Calculations on the (010) monoclinic Al₃As₃Ga₂P₂ surface in Cm (film thickness 5.9 Å) with LDA yield an electron affinity of 5.14 eV.
With rev-vdW-DF2, we obtain for a sheet of monoclinic BiSb₃Se₆ in Cm (N = 2 layers) an electron affinity of 5.23 eV.
Calculations on the (10-10) surface of Al2InGaO6 in P-3m1 (10.9 Å film) with HSE06@PBE yield an electron affinity of 3.72 eV.
With PBE, we obtain for the (010) monoclinic Ba₂LaNbO₆ surface in C2/m (film thickness 9.1 Å) an electron affinity of 2.46 eV.
With PBE0@PBE, we obtain for the (110) surface of chalcopyrite AgGaS2 in I-42d (4.1 Å film) an electron affinity of 3.21 eV.
Calculations on a sheet of Al₄S₂SeTe with PBEsol (remark: doubtful) yield an electron affinity of 3.98 eV.
Calculations on the (110) surface plane of sphalerite (SZn) (film thickness 9.6 Å) with MS2 yield an electron affinity of 3.59 eV. Measurements on it find an electron affinity of 3.8 eV ((110) face, photoemission ionisation energy minus band gap).
With LDA, we obtain for a sheet of monoclinic Mo₂S₆W in Cm (N = 2 layers) (remark: doubtful) an electron affinity of 4.53 eV.